{"compound": "SnAg", "space_group": "P6_3/mmc, no. 194", "method": "DFT-LDA", "remark": "doubtful", "mean Fermi speed [10⁵ m/s]": 10.90}
{"compound": "AlGaYN3", "space_group": "Cm, no. 8", "method": "HSE06@PBE", "calculated smallest direct gap [eV]": 3.836}
{"compound": "SiSbAsO7", "space_group": "P6_3, no. 173", "system": "at 20 GPa", "method": "HSE06@PBE", "calculated smallest direct gap [eV]": 4.002}
{"compound": "ordered Ga0.5Al0.5N", "space_group": "P3m1, no. 156", "system": "(0001) in-plane biaxial strain of +2.4%", "method": "DFT (PBE)", "out-of-plane strain normal to (0001) [%]": -1.165}
{"compound": "SnCdCu2O4", "space_group": "C2/m, no. 12", "system": "(001) in-plane biaxial strain of -2%", "method": "DFT (PBEsol)", "V/N [Å³/atom]": 13.6}
{"compound": "Cu2As", "space_group": "P4/nmm, no. 129", "method": "DFT (PBEsol)", "N(E) within ~0.2 eV of E_F [states/eV per atom]": 0.324}
{"compound": "BiSb", "space_group": "F-43m", "method": "PET-OMat-S (machine-learned potential)", "relative energy vs. the P2/m polymorph [meV/atom]": 253.2}
{"compound": "La3NbO7", "space_group": "Cmcm", "system": "-2.4% uniaxial strain along [100]", "observed": "unstrained La3NbO7 (Cmcm): volume 15.01 Å³/atom (diffraction)", "method": "DFT-LDA", "V/N [Å³/atom]": 14.2}